- TiVO4 (space group P-421m), 2 + 2 superlattice: DFT (PBEsol) crystal density 4.503 g/cm3, ⟨dNN⟩ 1.898 angstrom, a 4.562 angstrom, c 5.771 angstrom, average nearest-neighbor distance around V (CN = 6) 1.912 angstrom, average nearest-neighbor distance around Ti (CN = 6) 1.956 angstrom
- ordered Sr0.5Ca0.5 (space group No. 123), 1 + 1 superlattice: DFT (PBEsol) crystal density 2.292 g/cm3, ⟨dNN⟩ 4.010 angstrom, a 4.010 angstrom, c 5.755 angstrom, average nearest-neighbor distance around Ca (CN = 12) 4.030 angstrom, average nearest-neighbor distance around Sr (CN = 12) 4.030 angstrom
- ordered ZrMo0.5W0.5N2 (space group No. 187), 1 + 1 superlattice: DFT (PBE) crystal density 8.325 g/cm3, ⟨dNN⟩ 2.116 angstrom, a 3.665 angstrom, c 8.888 angstrom, average nearest-neighbor distance around W (CN = 5) 2.151 angstrom, average nearest-neighbor distance around Mo (CN = 5) 2.165 angstrom
- TiNbRu2 (space group No. 123): DFT (PBEsol) crystal density 9.654 g/cm3, ⟨dNN⟩ 2.652 angstrom, a 3.057 angstrom, c 6.311 angstrom, average nearest-neighbor distance around Nb (CN = 14) 2.882 angstrom
- MgCdHg4Se6 (space group C2), 2 + 2 superlattice: DFT (PBEsol) crystal density 7.862 g/cm3, ⟨dNN⟩ 2.549 angstrom, a 7.216 angstrom, b-axis length 4.241 angstrom, c 39.13 angstrom, angle β between the conventional lattice vectors a and c 94.53 °
- Cd2MgZnAs2I2 (space group Pm), 1 + 1 superlattice: DFT (PBEsol) crystal density 4.760 g/cm3, ⟨dNN⟩ 2.569 angstrom, a 7.719 angstrom, b-axis length 4.440 angstrom, c 7.740 angstrom, angle β between the conventional lattice vectors a and c 109.2 °
- CuAu-ordered GaSb0.5As0.5 (space group No. 115), 1 + 1 superlattice: DFT (PBE) crystal density 5.184 g/cm3, ⟨dNN⟩ 2.569 angstrom, a 4.240 angstrom, c 5.990 angstrom, average nearest-neighbor distance around Sb (CN = 4) 2.652 angstrom, average nearest-neighbor distance around As (CN = 4) 2.541 angstrom
- WSiGe (space group No. 123), 1 + 1 superlattice: DFT (PBE) crystal density 10.83 g/cm3, ⟨dNN⟩ 2.648 angstrom, a 3.286 angstrom, c 8.080 angstrom, average nearest-neighbor distance around Si (CN = 10) 2.681 angstrom, average nearest-neighbor distance around Ge (CN = 10) 2.699 angstrom
- Cd4BiAsCl2 (space group P3m1), 2 + 2 superlattice: DFT (PBE) crystal density 4.996 g/cm3, ⟨dNN⟩ 2.742 angstrom, a 4.661 angstrom, c 28.43 angstrom, average nearest-neighbor distance around As (CN = 4) 2.662 angstrom, average nearest-neighbor distance around Bi (CN = 4) 2.800 angstrom
- ordered Mo0.5W0.5AlN2 (space group No. 156), 2 + 2 superlattice: DFT (PBEsol) crystal density 7.317 g/cm3, ⟨dNN⟩ 1.900 angstrom, a 2.980 angstrom, c 23.01 angstrom, average nearest-neighbor distance around W (CN = 4) 2.078 angstrom, average nearest-neighbor distance around Mo (CN = 4) 2.058 angstrom
- AlGaN2 (space group Pmc21), 3 + 3 superlattice: DFT (PBE) crystal density 4.620 g/cm3, ⟨dNN⟩ 1.922 angstrom, a 9.528 angstrom, b-axis length 5.494 angstrom, c 5.139 angstrom, average nearest-neighbor distance around Ga (CN = 4) 1.964 angstrom
- NbWSe4 (space group No. 187): PBE+D3(BJ) crystal density 8.034 g/cm3, ⟨dNN⟩ 2.562 angstrom, a 3.345 angstrom, c 12.64 angstrom, average nearest-neighbor distance around Se (CN = 3) 2.562 angstrom
- TiGaAl2Sb2As2 (space group No. 115), 2 + 2 superlattice: DFT (PBE) crystal density 4.329 g/cm3, ⟨dNN⟩ 2.582 angstrom, a 4.263 angstrom, c 11.92 angstrom, average nearest-neighbor distance around Sb (CN = 4) 2.666 angstrom, average nearest-neighbor distance around As (CN = 4) 2.539 angstrom
- calcite-type AlBO3 (space group No. 167): DFT (PBEsol) crystal density 3.587 g/cm3, ⟨dNN⟩ 1.492 angstrom, a 4.477 angstrom, c 13.72 angstrom, average nearest-neighbor distance around Al (CN = 6) 1.926 angstrom [measured: a = 4.464, c = 13.745 Å (diffraction)]
- ordered HfGe0.5Si0.5O4 (space group No. 82): DFT (PBEsol) crystal density 8.184 g/cm3, ⟨dNN⟩ 1.786 angstrom, a 4.779 angstrom, c 10.41 angstrom, average nearest-neighbor distance around Hf (CN = 4) 2.118 angstrom
- PbZrO3 (space group No. 99): DFT (PBEsol) crystal density 7.977 g/cm3, ⟨dNN⟩ 2.134 angstrom, a 4.117 angstrom, c 4.254 angstrom, average nearest-neighbor distance around Zr (CN = 6) 2.099 angstrom [measured: PbZrO3 (Pbam): density 8.3 g/cm³]
- Ba2Ag2BiAs (space group No. 164), 2 + 2 superlattice: DFT (PBEsol) crystal density 7.285 g/cm3, ⟨dNN⟩ 3.000 angstrom, a 4.759 angstrom, c 18.00 angstrom, average nearest-neighbor distance around As (CN = 3) 2.747 angstrom, average nearest-neighbor distance around Bi (CN = 3) 2.747 angstrom
- ordered Sc0.5Al0.25Ga0.25N (space group No. 156), 2 + 2 superlattice: DFT (PBEsol) crystal density 4.021 g/cm3, ⟨dNN⟩ 1.962 angstrom, a 3.342 angstrom, c 20.72 angstrom, average nearest-neighbor distance around Al (CN = 4) 1.960 angstrom, average nearest-neighbor distance around Ga (CN = 4) 1.990 angstrom
- TaSnS4 (space group P2/m): PBE+D3(BJ) crystal density 5.555 g/cm3, ⟨dNN⟩ 2.487 angstrom, a 5.637 angstrom, b-axis length 3.510 angstrom, c 6.465 angstrom, angle β between the conventional lattice vectors a and c 90.98 °
- Al2B2N2AsP (space group No. 156), 3 + 3 superlattice: DFT (PBE) crystal density 3.590 g/cm3, ⟨dNN⟩ 1.790 angstrom, a 3.221 angstrom, c 32.36 angstrom, average nearest-neighbor distance around P (CN = 3) 2.006 angstrom, average nearest-neighbor distance around As (CN = 3) 2.044 angstrom
- ordered Hf0.25Zr0.25Ti0.5Ge (space group No. 25), 1 + 1 superlattice: DFT (PBE) crystal density 7.670 g/cm3, ⟨dNN⟩ 2.665 angstrom, a 3.853 angstrom, b-axis length 7.542 angstrom, c 4.887 angstrom, average nearest-neighbor distance around Hf (CN = 12) 3.008 angstrom
- NiFe2Co (space group P-6m2): DFT (PBE) crystal density 8.359 g/cm3, ⟨dNN⟩ 2.510 angstrom, a 2.510 angstrom, c 8.348 angstrom, average nearest-neighbor distance around Ni (CN = 12) 2.519 angstrom
- Ti2NbVSi3Pd (space group No. 25), 1 + 1 superlattice: DFT (PBEsol) crystal density 6.332 g/cm3, ⟨dNN⟩ 2.572 angstrom, a 3.427 angstrom, b-axis length 4.136 angstrom, c 7.963 angstrom, average nearest-neighbor distance around V (CN = 12) 2.701 angstrom
- SnGeTeSe (space group Pm): rev-vdW-DF2 crystal density 5.917 g/cm3, ⟨dNN⟩ 2.741 angstrom, a 4.616 angstrom, b-axis length 4.170 angstrom, c 11.60 angstrom, angle β between the conventional lattice vectors a and c 90.22 °
- antiperovskite CdCNi3: DFT (PBEsol) crystal density 9.014 g/cm3, ⟨dNN⟩ 2.063 angstrom, a 3.811 angstrom, average nearest-neighbor distance around Cd (CN = 12) 2.695 angstrom [measured: a = 3.84 Å (powder)]
- InGaAsP (space group Pm), 2 + 2 superlattice: DFT (PBEsol) crystal density 5.036 g/cm3, ⟨dNN⟩ 2.462 angstrom, a 8.142 angstrom, b-axis length 4.074 angstrom, c 17.32 angstrom, angle β between the conventional lattice vectors a and c 90.00 °
- In2AlPSb2 (space group No. 119): DFT (PBEsol) crystal density 4.990 g/cm3, ⟨dNN⟩ 2.623 angstrom, a 4.362 angstrom, c 18.57 angstrom, average nearest-neighbor distance around P (CN = 4) 2.590 angstrom
- TaWMo4 (space group No. 67), 2 + 2 superlattice: DFT (r2SCAN) crystal density 12.94 g/cm3, ⟨dNN⟩ 2.721 angstrom, a 3.174 angstrom, b-axis length 4.509 angstrom, c 26.85 angstrom, average nearest-neighbor distance around W (CN = 8) 2.743 angstrom
- ordered Cd0.5Hg0.5Te (space group No. 3), 2 + 2 superlattice: DFT (PBE) crystal density 7.199 g/cm3, ⟨dNN⟩ 2.790 angstrom, a 7.988 angstrom, b-axis length 9.426 angstrom, c 10.44 angstrom, angle β between the conventional lattice vectors a and c 90.07 °
- Mg3Sn3S4Se2 (space group No. 10), 1 + 1 superlattice: DFT (PBE) crystal density 4.351 g/cm3, ⟨dNN⟩ 2.810 angstrom, a 6.933 angstrom, b-axis length 4.013 angstrom, c 9.811 angstrom, angle β between the conventional lattice vectors a and c 90.02 °
- Ga2Al2Se3S3 (space group P1), 2 + 2 superlattice: DFT (PBE) crystal density 3.567 g/cm3, ⟨dNN⟩ 2.324 angstrom, a 6.703 angstrom, b-axis length 6.744 angstrom, c 13.04 angstrom, average nearest-neighbor distance around Se (CN = 2) 2.424 angstrom
- Co2Cu2AlIn (space group P3m1), 1 + 1 superlattice: DFT (PBE) crystal density 7.630 g/cm3, ⟨dNN⟩ 2.554 angstrom, a 2.793 angstrom, c 12.46 angstrom, average nearest-neighbor distance around Al (CN = 12) 2.672 angstrom, average nearest-neighbor distance around In (CN = 12) 2.796 angstrom